RbBaBiSnTe4Se [Cmc21]; r²SCAN+rVV10; atomic volume: 36.8 Å^3/atom
H₃B₇O₉ [R3]; DFT (PBE); atomic volume: 26.6 Å^3/atom
intermetallic Ti₃Sn [Cmcm]; DFT (PBE); atomic volume: 18.0 Å^3/atom
Hf5GaSn2 [I4/mcm]; DFT (PBE); atomic volume: 21.1 Å^3/atom
Bi₂O₂Se [I4/mmm]; HSE06+D3; atomic volume: 17.6 Å^3/atom; vs measured: volume 18.49 Å³/atom (diffraction)
Tl₂WO₄ (thallium tungsten oxide) [Fd-3m]; DFT (r2SCAN); atomic volume: 19.2 Å^3/atom
Co₃Si₄O₁₂ [C2]; r²SCAN+U; atomic volume: 10.9 Å^3/atom
Cs₂FeO₃ (cesium iron oxide) [Cmcm]; r²SCAN+U; atomic volume: 22.4 Å^3/atom